First-principles data

Task: estimate the PET-OMat-S (machine-learned potential) result for CoNiIn2 (P4/mmm) (+2% biaxial strain in the (100) plane).
Answer: energy relative to the unstrained structure 3.613 meV per atom and average of the two in-plane principal stresses (tension taken as positive) 1.940 GPa

Task: estimate the PBEsol result for tetragonal HfTi2NbN4 (P4mm) (biaxially strained by +1.5% in the (100) plane).
Answer: average volume per atom 10.4 Å³/atom

Task: estimate the PBEsol result for orthorhombic BaSrZr2O6 (Amm2) (ε_[001] = -0.5%, uniaxial) (remark: doubtful).
Answer: hole eff. mass (directional harmonic avg.) 1.299 m₀

Task: estimate the PBEsol result for CsRbAg4I6 (Amm2) (-1.2% uniaxial strain along [010]).
Answer: hole eff. mass (directional harmonic avg.) 0.665 m₀, energy relative to the unstrained structure 0.188 meV per atom and uniaxial stress σ (positive in tension) -0.128 GPa

Q: What does EAM (force field) give for AgCu (P3m1) (-0.75% biaxial strain in the (11-20) plane)?
A: The energy relative to the unstrained structure is 1.019 meV per atom and the average of the two in-plane principal stresses (tension taken as positive) is -1.463 GPa.

Q: What does PBE give for monoclinic Ga2Al2N3As (Cm) (ε_[001] = -1.5%, uniaxial)?
A: The longest As–X distance (X = first-shell neighbor) is 2.305 Å and the mean lateral strain ε_lat is 0.388 %.

Task: estimate the PBE result for tetragonal SnAl2HfO6 (P4/mmm) (at p = 6 GPa).
Answer: average volume per atom 10.0 Å³/atom

Q: What does PBE+D3(BJ) give for Ca4Bi2O (I4/mmm) (+1.5% uniaxial strain along [001])?
A: The average volume per atom is 26.5 Å³/atom.

Q: What does vdW-DF-cx give for rocksalt MgSe?
A: The G_VRH is 46.29 GPa, the polycrystalline Young's modulus (Hill) is 112.1 GPa, the energy relative to wurtzite is -78.88 meV per atom, the Poisson's ratio from the Hill-averaged bulk and shear moduli is 0.211 and the aggregate compressional wave velocity V_P is 5.562 km/s.

Q: What does PET-MAD-S 1.6 (machine-learned potential) give for wurtzite ZnSe (biaxially strained by -3% in the (0001) plane)?
A: The average volume per atom is 21.8 Å³/atom.
In experiments on unstrained ZnSe (P63mc), the volume is 22.39 Å³/atom (diffraction).

Task: estimate the PBEsol result for monoclinic Pb2Si3C5 (Cm) (at the lattice parameters of Sn2Si3C5).
Answer: theoretical E_g^dir 1.083 eV

Task: estimate the MACE-MPA-0 (machine-learned potential) result for monoclinic H2CdTiO4 (Pm).
Answer: frequency of the lowest Γ-point optical mode (negative values denote imaginary frequencies) 95.66 cm⁻¹